Simulation summary

Task: estimate the LAK result for alpha-quartz SiO<sub>2</sub>.
Answer: calculated smallest direct gap 6.826 eV
Experiment gives SiO2 (P42/mnm) an optical gap of 8.75 eV (single crystal, 290 K, optical absorption threshold).

Task: estimate the r2SCAN result for YSc2AlN4 [I4/mmm].
Answer: volume 11.6 Å³ per atom

Task: estimate the PBE result for GaVO4 [Pmc21].
Answer: formation energy -1.98 eV per atom

Task: estimate the GFN1-xTB (tight binding) result for orthorhombic Al<sub>4</sub>PAs<sub>2</sub>Sb [No. 38].
Answer: lowest optical phonon at the zone centre (negative if imaginary) -47.22 cm⁻¹

Q: What does SCAN give for trigonal Ti<sub>2</sub>ZrN<sub>3</sub> [No. 164] (biaxially strained by +3% in the (0001) plane)?
A: The density of states within about 0.2 eV of the Fermi level is 0.368 states/eV per atom.

Q: What does PBEsol give for monoclinic Cr<sub>3</sub>KO<sub>8</sub> [No. 12] (+2% strain applied along the [001] axis)?
A: The largest spin moment on one atom is 2.399 μB, the energy relative to the unstrained cell is 0.425 meV/atom and the uniaxial stress, positive in tension is 0.676 GPa.

Task: estimate the vdW-DF2 result for rock-salt LaSb [Fm-3m] (+1% biaxial strain in the (001) plane) (remark: doubtful).
Answer: density of states within about 0.2 eV of the Fermi level 0.090 states/eV per atom

Q: What does PBE give for a 2D form of Bi<sub>2</sub>Te<sub>2</sub>S (+1.2% uniaxial strain along the shortest lattice vector) (remark: without LO-TO splitting)?
A: The highest zone-center phonon is 215 cm⁻¹.

Q: What does PBE give for orthorhombic Sn<sub>2</sub>Ni<sub>2</sub>Cu<sub>3</sub>Ag [No. 38] (under 12 GPa)?
A: The volume is 13.6 Å³ per atom.

Task: estimate the r2SCAN result for rhombohedral Y<sub>4</sub>LaN<sub>5</sub> [No. 166].
Answer: formation energy -1.86 eV per atom

Q: What does PBEsol give for cubic SnAg<sub>2</sub>Cl<sub>6</sub> [No. 225] (remark: without LO-TO splitting)?
A: The highest zone-center phonon is 347 cm⁻¹.

Q: What does PBE give for V<sub>2</sub>LiO<sub>4</sub> spinel (relaxed from Imma)?
A: The volume is 10.1 Å³ per atom.
In experiments on V2LiO4 (Fd-3m), the volume is 10.00 Å³/atom (295 K, diffraction).

Q: What does HSE06 give for trigonal W<sub>2</sub>Mo<sub>2</sub>Se<sub>7</sub>Te [No. 156]?
A: The calculated band gap is 0.99 eV.

Task: estimate the LDA result for monoclinic ScGaIn<sub>2</sub>N<sub>4</sub> [No. 6].
Answer: hole mass (harmonic mean over directions) 0.388 m_e

Task: estimate the r2SCAN result for monoclinic TaLaO<sub>4</sub> (+0.5% strain applied along the [010] axis).
Answer: hole mass (harmonic mean over directions) 2.031 m_e, energy relative to the unstrained cell 0.185 meV/atom and uniaxial stress, positive in tension 1.005 GPa

Q: What does vdW-DF-C09 give for TaOS [Cmmm] (remark: without LO-TO splitting)?
A: The highest zone-center phonon is 637 cm⁻¹.